First-principles data

Crystal; Space group; System; Method; Result; measured
open-framework elemental silicon (Si24); -; -; MS0; calculated band gap E_g 1.08 eV; band gap 1.29 eV (powder, optical absorption edge)
KRuBi2O6; R3; -3.6% biaxial strain in the (0001) plane, other dimensions held; DFT-PBEsol; net magnetic moment μ 0.07 μB/atom; -